r2SCAN+rVV10 run on Ge₃Si (#8), neutral silicon vacancy (V_Si) (site 3 of 3), 36-atom supercell, Si-rich conditions (remark: doubtful: it includes the strain energy of another functional's geometry) finished: E_f = 3.3 eV
r²SCAN run on Ga₅InP₆ (#1), nitrogen incorporated on the phosphorus sublattice (N_P) (site 5 of 6), substitution level 1/12 finished: a = 3.850 Å, cell parameter along the b axis = 6.680 Å, c-axis lattice parameter = 10.20 Å, mean distance between the dopant and its 4 nearest neighbours = 2.119 Å, per-atom volume change ΔV/V_0 = -4.138 %
SCAN run on diamond cubic Si(001) slab, 12.3 Å slab, dangling bonds saturated with H finished: E_vac − E_CBM = 3.8 eV
PET-MAD-S 1.6 (machine-learned potential) run on antifluorite PtK₂Br₆ finished: average volume per atom = 31 Å³/atom [lab value: volume = 30.80 Å³/atom (diffraction)]
r²SCAN run on orthorhombic BaBr₂, neutral barium vacancy (V_Ba), calculated in a cell of 24 atoms finished: calculated largest E_g near the Fermi energy = 2.743 eV, calculated E_gap (HOMO-LUMO) = 1.968 eV
rev-vdW-DF2 run on Al₂Ga₃N₅ (#8), neutral aluminum on the gallium site (Al_Ga) (site 3 of 3), 30 atoms per supercell, pure elements as reference (remark: doubtful: it includes the strain energy of another functional's geometry) finished: E_f = -2.1 eV
PBEsol run on GeSiO₄(100) slab (#31), film 5.6 angstroms in thickness finished: surface energy σ = 1.3 J/m²
PBE run on In2Ga3As3Sb2 (Cm) finished: ΔH_f = -0.2 eV/atom
PBE+D3 run on NaIn2 (P6/mmm), (10-11) surface, 13.8 Å film finished: calculated energy gap = 0.0 eV
r2SCAN+D3(BJ) run on SnGeSeS₃ (#6) (remark: doubtful: it includes the strain energy of another functional's geometry) finished: ΔH_f = -0.4 eV/atom
PBE run on HfTiO4 (C2/m), (001) surface, 13.1 Å film finished: E_vac − E_CBM = 3.5 eV
PET-OMat-S (machine-learned potential) run on AuLi₂P (#194) finished: bulk modulus K = 60 GPa
PBE run on GaScAl₂O₆ (#8) finished: ΔH_f = -2.8 eV/atom
PBE run on AlScN₂(11-20) slab (#160), film 8.2 angstroms in thickness finished: calculated energy gap = 1.8 eV
LDA run on beta-Si3N4 (P63/m), Sb substituting for Si, 1 in 12 (remark: doubtful) finished: total spin magnetic moment of the cell = 0.333 Bohr magnetons, maximum spin magnetic moment on a single atom = 0.155 Bohr magnetons
LDA run on Fe2O3 (R-3c), Ni substituting for Fe, 25% Ni (remark: doubtful) finished: average DOS within approximately ±0.4 eV of the Fermi level = 0.773 states/eV per atom, DOS spin polarization near E_F = -55.65 %, total spin magnetic moment of the cell = 2 Bohr magnetons, maximum spin magnetic moment on a single atom = 0.914 Bohr magnetons